DFT results

HSE06 run on ScBiO₃ (space group Pnma) finished: average volume per atom = 13.0 Å3/atom; vs experiment: ScBiO3 (C2): volume 13.73 Å³/atom (diffraction)